Calculated properties

DFT-PBEsol predicts that Ta2O5 [Pmmn] (-3% uniaxial strain along [010]) has a volume per atom of 13.6 Å³ per atom. As measured, unstrained Ta2O5 (Pmmm) has a volume of 12.73 Å³/atom (diffraction).
PET-OMat-S (machine-learned potential) gives Sc3ZrCu2 [#123] (+2.4% equibiaxial strain in (001), other strain components zero) a ΔE vs. the undeformed cell of 11.43 meV atom⁻¹ and a ⟨σ∥⟩ (tension positive) of 3.767 GPa.